lanthanum monophosphide [Pm-3m, no. 221] by MACE-MPA-0 (machine-learned potential) → mean atomic volume 24 A^3/atom; vs experiment: LaP (Fm-3m): volume = 27.34 Å³/atom (diffraction)
Li8TeSe3O16 [P2] by DFT-LDA → mean atomic volume 10 A^3/atom